First-principles data

| formula | space group | case | theory | remark | result | lab value |
|---|---|---|---|---|---|---|
| pyrite-type As$_{2}$Pt | - | - | PET-OMat-S (machine-learned potential) | without LO-TO splitting | highest optical phonon frequency at Γ 278 cm^-1 | - |
| NbP | I4$_{1}$md, tetragonal | - | GGA-PBEsol | - | bulk modulus K 204 GPa | bulk modulus = 207 GPa (synchrotron XRD in a diamond anvil cell) |
| monoclinic O$_{2}$Zr | P2$_{1}$/c, monoclinic | - | MACE-MPA-0 (machine-learned potential) | without LO-TO splitting | highest optical phonon frequency at Γ 683 cm^-1 | highest zone-centre phonon = 753 cm⁻¹ (monoclinic, powder, Raman spectroscopy) |
| GeLuNbO$_{8}$Si | I$\bar{4}$m2, tetragonal | - | GGA-PBEsol | - | enthalpy of formation -2.72 eV/atom | - |
| F$_{12}$GaRb$_{4}$V | P$\bar{3}$m1, trigonal | +3% uniaxial strain along [0001] | PET-MAD-S 1.6 (machine-learned potential) | - | V/N 16.8 Å³/atom | - |
| BaCdCl$_{2}$F$_{2}$ | R$\bar{3}$m, rhombohedral | on the lattice of BaHgF2Cl2 | PET-OMAD-S+D3(BJ) (machine-learned potential) | - | minimum optical phonon frequency ω$_{min}$ at the Γ point (imaginary modes negative) -141.8 cm^-1 | - |
| thortveitite-type Mg2As2O7 | C2/m | +3% biaxial strain in the (010) plane | PBE0@PBE | - | computed lowest direct bandgap 5.651 eV | - |
| N$_{2}$NbV | Pmm2, orthorhombic | - | PET-OMAD-S (machine-learned potential) | - | V/N 9.6 Å³/atom | - |
| Al$_{2}$NP | P3m1, trigonal | -1.2% biaxial strain in the (0001) plane | PET-OMat-S (machine-learned potential) | without LO-TO splitting | highest optical phonon frequency at Γ 640 cm^-1 | - |
| Al$_{2}$As$_{2}$InP | Imm2, orthorhombic | on the lattice of GaAl2PAs2 | GGA-PBE | - | avg. NN distance r$_{NN}$ 2.389 Å; average nearest-neighbor distance at the 4-coordinate In site 2.558 Å | - |
| W4MoCAs4 | P3m1 | - | RPBE | - | density of states within about 0.2 eV of the Fermi energy 0.447 states/eV per atom | - |
| O$_{2}$PbSn | - | 2D sheet | HSE | - | computed lowest direct bandgap 3.416 eV | - |